Simulation summary

AlTa2B (P63/mmc, No. 194) by SCAN => V/N 14.8 Å^3/atom
NbPtAl2 (P4/mmm), -0.75% uniaxial strain along [001] by SevenNet-l3i5 (machine-learned potential) => V/N 15.7 Å^3/atom
CuNiRhHf (Pmmm, No. 47), -0.8% (001) biaxial strain by WC => V/N 13.5 Å^3/atom
Au7Cu2 (P-31m, No. 162) by DFT-PBEsol => V/N 15.9 Å^3/atom
HfSiO4 (F-43m, No. 216) by DFT (r2SCAN) => V/N 22.8 Å^3/atom; vs measured: HfSiO4 (I41/amd): volume 10.73 Å³/atom (diffraction)
Cr4N (Cmmm), at 5 GPa by SCAN => V/N 10.1 Å^3/atom
Ag2BeSiS4 (I-42m, No. 121) by BEEF-vdW => V/N 19.8 Å^3/atom
Al6Pt4RhCu (I4/mmm, No. 139) by BEEF-vdW => V/N 14.7 Å^3/atom
TaCs2FrO4 (I-42m, No. 121) by hybrid DFT (HSE06) => V/N 26.8 Å^3/atom
Si3C (R3m, No. 160), at 10 gigapascals by vdW-DF2 => V/N 14.5 Å^3/atom
InLiLaNaCl6 (R3, No. 146) by rev-vdW-DF2 => V/N 27.7 Å^3/atom
Ca2CuO2F2 (I4/mmm) by DFT (LDA) => V/N 12.2 Å^3/atom
AlNaS2 (R-3m, No. 166) by r2SCAN+D3(BJ) => V/N 17.4 Å^3/atom
delafossite GaCuO2 by DFT (LDA) => V/N 10.7 Å^3/atom; vs measured: volume 11.32 Å³/atom (diffraction)
anatase TiO2 (I41/amd), +2% biaxial strain in the (100) plane by PET-MAD-S 1.6 (machine-learned potential) => V/N 11.6 Å^3/atom; vs measured: unstrained TiO2 (I41/amd): volume 11.35 Å³/atom (298 K, diffraction)
chalcopyrite AgAlS2 (I-42d) by N12 => V/N 20.6 Å^3/atom; vs measured: volume 20.80 Å³/atom (diffraction)
GaRh2CaSi (I4mm, No. 107), at 15 gigapascals by PET-OMat-S (machine-learned potential) => V/N 15.9 Å^3/atom
Li2RbSbBr6 (R-3, No. 148), +1.6% (0001) biaxial strain by MS2 => V/N 35.1 Å^3/atom
Zr2NiSi2 (P4/mbm) by DFT (r2SCAN) => V/N 16.1 Å^3/atom
MoOBr2I2 (C2/m, No. 12), +0.75% (001) biaxial strain by DFT (LDA) => V/N 26.1 Å^3/atom
MoSeTe (R3m, No. 160), -1.5% (0001) biaxial strain by vdW-DF-cx => V/N 21.8 Å^3/atom
PtHfSi (F-43m, No. 216), -2% uniaxial strain parallel to [001] by DFT (r2SCAN) => V/N 18.5 Å^3/atom; vs measured: unstrained PtHfSi (Pnma): volume 15.91 Å³/atom (diffraction)
1T-NbSe2, +0.75% uniaxial strain parallel to [1-100] by vdW-DF-cx => V/N 21.8 Å^3/atom; vs measured: unstrained NbSe2 (P-6m2): volume 22.24 Å³/atom (diffraction)
ZnAg2GeS2Se2 (Fmm2, No. 42) by hybrid DFT (HSE06) => V/N 23.4 Å^3/atom
Zn3Ag (I4/mmm, No. 139) by optB86b-vdW => V/N 15.1 Å^3/atom
SnRbAs (R3m, No. 160) by rMS-RPBEl => V/N 35.5 Å^3/atom
MoRu3 (P63/mmc) by DFT (r2SCAN) => V/N 14.0 Å^3/atom
Ti4Si3Ge (Cm, No. 8) by DFT (r2SCAN) => V/N 15.0 Å^3/atom
NbTa4VC6 (P-3m1, No. 164) by hybrid DFT (HSE06) => V/N 10.7 Å^3/atom
CuO (P42/mmc, No. 131), -2.4% uniaxial strain parallel to [001] by DFT (r2SCAN) => V/N 10.7 Å^3/atom; vs measured: unstrained CuO (C2/c): volume 10.13 Å³/atom (diffraction)
GaCuIrMg (F-43m, No. 216) by SG4 => V/N 13.9 Å^3/atom
ScYC (P2/m, No. 10) by HISS+SOC => V/N 20.3 Å^3/atom